MoVS4 [P-6m2], +1% biaxial strain in the (0001) plane / LDA (VWN) / magnetic moment: 0.00 μB/atom
ordered Mg0.25Zn0.75S0.75Se0.25 [Pm, No. 6] / revPBE / hole effective mass (harmonic mean over directions): 0.430 m₀
TiSn2SSe5 [P3m1, No. 156] / HSE03 / calculated minimum direct band gap: 0.792 eV
nickeline (NiAs) [P63/mmc, No. 194], uniaxially strained by +2.25% along [11-20] / PBE / DOS within ~0.2 eV of E_F: 0.619 states/eV per atom / Fermi-surface average of v_F: 5.185 10⁵ m/s / strain energy: 2.538 meV/atom / applied uniaxial stress (σ > 0 for tension): 2.409 GPa
CoAsP [P21], -3.6% biaxial strain in the (001) plane, other dimensions held / PET-OMat-S (machine-learned potential) / strain energy: 49.53 meV/atom / mean biaxial stress (tension positive): -16.68 GPa
GdYP2 [R-3m, No. 166] / PBEsol+U / magnetic moment: 1.75 μB/atom
Pd5Ni3 [Cmm2, No. 35] / PBE / DOS within ~0.2 eV of E_F: 1.624 states/eV per atom / spin polarization near E_F: -76.51 % / largest single-site spin moment (m_max): 0.902 Bohr magnetons
ScTiC2 [R-3m, No. 166], uniaxially strained by +1% along [0001] / SevenNet-l3i5 (machine-learned potential) / strain energy: 1.178 meV/atom / applied uniaxial stress (σ > 0 for tension): 3.329 GPa
cubic CaTiO3 [Pm-3m, No. 221] / revPBE / volume: 11.9 Å3/atom; vs measured: CaTiO3 (Pnma): volume = 11.18 Å³/atom (diffraction)
HfSiC2 [P63mc] / MACE-MPA-0 (machine-learned potential) / Voigt–Reuss–Hill shear modulus: 26.42 GPa / Hill-averaged Young's modulus: 74.98 GPa / C11: 196.2 GPa / C12: 128.9 GPa / C13: 113.3 GPa / C33: 303.8 GPa
Fe3Co3Pt2 [Pmmm, No. 47], uniaxially strained by +0.75% along [100] / PBEsol / a-axis length: 3.638 Å / unit-cell parameter b: 3.634 Å / lattice parameter c: 7.322 Å / volumetric mass density: 12.60 g/cm³ / mean nearest-neighbour (NN) spacing: 2.552 Å / minimum first-shell distance around Pt: 2.567 Å
B33 ZrNi, under 10 GPa pressure / PBEsol / a-axis length: 3.180 Å / unit-cell parameter b: 9.673 Å / lattice parameter c: 3.960 Å / volumetric mass density: 8.174 g/cm³ / mean nearest-neighbour (NN) spacing: 2.575 Å / minimum first-shell distance around Ni: 2.551 Å; vs measured: ZrNi (orthorhombic Cmcm): a = 3.262, b = 9.972, c = 4.103 Å (300 K, powder XRD, on the paper's own axes)
ordered GeS0.5Te0.5 [P4/mmm, No. 123] / r2SCAN / a-axis length: 4.048 Å / lattice parameter c: 5.727 Å / volumetric mass density: 5.396 g/cm³ / mean nearest-neighbour (NN) spacing: 2.862 Å
Y6FeNi [Pmc21] / PBE / a-axis length: 9.412 Å / unit-cell parameter b: 6.325 Å / lattice parameter c: 7.000 Å
W3C [Pnma, No. 62] / r2SCAN / DOS within ~0.4 eV of E_F: 0.395 states/eV per atom
Ta3Mo2CrN6 [P3m1, No. 156] / revPBE / DOS within ~0.4 eV of E_F: 0.438 states/eV per atom
ordered Sn0.5Ge0.5Sb2Te4, atomically thin sheet / HSE03 / conduction band minimum below the vacuum level: 4.24 eV
CuAu-ordered Al0.5In0.5As [P-4m2, No. 115], biaxial ε_∥ = -1.2%, (001) plane / PBEsol / volume: 25.1 Å3/atom
BiSbSTe2 [R3m] / PBE+D3(BJ) / electron effective mass m*: 0.22 m₀
ordered Sn0.75Si0.25O2 [Cmmm, No. 65], under 20 GPa pressure / LDA / electron effective mass m*: 0.27 m₀
GaN [P63/mmc, No. 194], optimized from the NiAs prototype / PBE / ε(0): 69.7; vs measured: GaN (wurtzite, P63mc): static permittivity = 9
Ta2CS [Amm2, No. 38], biaxial ε_∥ = +2.4%, (001) plane / PBEsol / calculated band-gap energy: 0.00 eV
Li4AsH [I41/a, No. 88], uniaxially strained by -0.75% along [001] / HSE06@PBE / calculated band-gap energy: 1.56 eV
In3Ga2AlSb6 [Cm, No. 8] / PET-MAD-S 1.6 (machine-learned potential) / formation energy from the elements: -0.22 eV/atom